Task: estimate the HSE06 hybrid DFT result for Hg2MoO4·H2O (P1, No. 1).
Answer: theoretical minimum direct band gap 3.58 eV

Q: What does HSE06 hybrid DFT give for cesium tin trichloride (CsSnCl3) (Cmc2_1, No. 36)?
A: The theoretical minimum direct band gap is 4.74 eV.
Experiment gives CsSnCl3 (Pm-3m) an optical gap of 2.83 eV (at room temperature, by diffuse reflectance, on a powder).

Task: estimate the HSE06 hybrid DFT result for K4OBr2 (I4/mmm).
Answer: theoretical minimum direct band gap 2.19 eV

Task: estimate the HSE06 hybrid DFT result for SrZn2N2 (P-3m1).
Answer: theoretical minimum direct band gap 1.65 eV, ρ 6.08 g/cc and ΔE vs. competing phases 3 meV/atom
When it is measured, the band gap is 1.6 eV (powder).

Q: What does HSE06+D3 give for Zn5Zr2Se4Cl10 (P2)?
A: The theoretical minimum direct band gap is 2.95 eV, the ρ is 3.83 g/cc and the ΔE vs. competing phases is 25 meV/atom.

Task: estimate the HSE06 hybrid DFT result for Ba2(O2)F2 (C2/m, No. 12).
Answer: theoretical minimum direct band gap 5.06 eV

Task: estimate the HSE06 hybrid DFT result for KSn3SbTe5 (R3m, No. 160).
Answer: theoretical minimum direct band gap 0.44 eV

Q: What does HSE06 hybrid DFT give for Ba2BiI (R-3m)?
A: The theoretical minimum direct band gap is 1.47 eV.

Q: What does HSE06 hybrid DFT give for CeZnAsN (P4/nmm, No. 129)?
A: The theoretical minimum direct band gap is 0.78 eV.

Q: What does HSE06 hybrid DFT give for CsCl-type thallium(I) chloride?
A: The theoretical minimum direct band gap is 2.78 eV.
Experimentally, it has a smallest direct gap of 3.41 eV (CsCl structure, 4.2 K, X6+ to X6-).

Q: What does HSE06 hybrid DFT give for Rb2Te5 (C2/m, No. 12)?
A: The theoretical minimum direct band gap is 1.09 eV and the theoretical Eg (with SOC) is 0.75 eV.

Q: What does HSE06 hybrid DFT give for O3-sodium cobalt oxide (R-3m, No. 166)?
A: The theoretical minimum direct band gap is 4.23 eV.

Q: What does HSE06 hybrid DFT give for CaZn2Sb2 (P-3m1, No. 164)?
A: The theoretical minimum direct band gap is 0.51 eV.
In experiments on it, the band gap is 0.26 eV (polycrystal, thermal gap from the Seebeck maximum).

Task: estimate the HSE06 hybrid DFT result for zinc blende beryllium telluride.
Answer: theoretical minimum direct band gap 4.47 eV, ρ 5.07 g/cc and ΔE vs. competing phases -500 meV/atom
Experiment gives BeTe (F-43m) a smallest direct gap of 4.2 eV and a density of 5.09 g/cm³ (zincblende, calculated (X-ray) density).

Q: What does HSE06 hybrid DFT give for AgI3 (P-6m2, No. 187)?
A: The theoretical minimum direct band gap is 0.56 eV.

Task: estimate the HSE06 hybrid DFT result for KTa(PO4)2 (R-3).
Answer: theoretical minimum direct band gap 5.50 eV

Task: estimate the HSE06 hybrid DFT result for BaYAgTe3 (Cmcm).
Answer: theoretical minimum direct band gap 1.68 eV

Q: What does HSE06 hybrid DFT give for CsScPb (P4/nmm, No. 129)?
A: The theoretical minimum direct band gap is 1.23 eV.

Q: What does HSE06 hybrid DFT give for YZnSbTe (R3m)?
A: The theoretical minimum direct band gap is 1.15 eV.

Q: What does HSE06 hybrid DFT give for bismuth trichloride (BiCl3) (R-3c, No. 167)?
A: The theoretical minimum direct band gap is 3.07 eV.

Task: estimate the HSE06 hybrid DFT result for In2ZrBr6 (P4/mnc, No. 128).
Answer: theoretical minimum direct band gap 2.92 eV

Q: What does HSE06 hybrid DFT give for LiAlTe2 (I-42d)?
A: The theoretical minimum direct band gap is 3.08 eV.

Q: What does HSE06 hybrid DFT give for Cs3H2(SH) (Pmm2, No. 25)?
A: The theoretical minimum direct band gap is 3.94 eV.

Q: What does HSE06 hybrid DFT give for Ba2PbO3 (P321)?
A: The theoretical minimum direct band gap is 3.70 eV.

Task: estimate the HSE06 hybrid DFT result for GaBr3Cl6 (R-3, No. 148).
Answer: theoretical minimum direct band gap 2.94 eV

Task: estimate the HSE06 hybrid DFT result for boron trioxide (B2O3) (C2, No. 5).
Answer: theoretical minimum direct band gap 8.43 eV

Task: estimate the HSE06 hybrid DFT result for PbHf2O5 (Amm2).
Answer: theoretical minimum direct band gap 4.23 eV, ρ 9.44 g/cc and ΔE vs. competing phases 70 meV/atom

Q: What does HSE06 hybrid DFT give for ordered GeI0.5Cl3.5 (Cm, No. 8)?
A: The theoretical minimum direct band gap is 3.93 eV.

Q: What does HSE06+D3 give for ScSn2TaO6 (R3)?
A: The theoretical minimum direct band gap is 3.38 eV, the ρ is 5.86 g/cc and the ΔE vs. competing phases is 113 meV/atom.

Q: What does r2SCAN meta-GGA give for caesium borohydride (CsBH4) (F-43m, No. 216)?
A: The theoretical minimum direct band gap is 6.10 eV.

Task: estimate the HSE06 hybrid DFT result for ordered Sn0.5Ge0.5F2 (P2_1, No. 4).
Answer: theoretical minimum direct band gap 5.24 eV

Task: estimate the HSE06 hybrid DFT result for strontium nitride fluoride (Sr2NF) (I4_1/amd, No. 141).
Answer: theoretical minimum direct band gap 2.10 eV